As measured, NaBr (Fm-3m) has a highest zone-centre phonon of 135 cm⁻¹ (film, far-infrared transmission). We ran DFT-PBEsol on rocksalt sodium bromide (Fm-3m, no. 225) (at p = 1.5 GPa) (remark: without LO-TO splitting) and found that its highest optical phonon frequency at Γ is 158 cm⁻¹.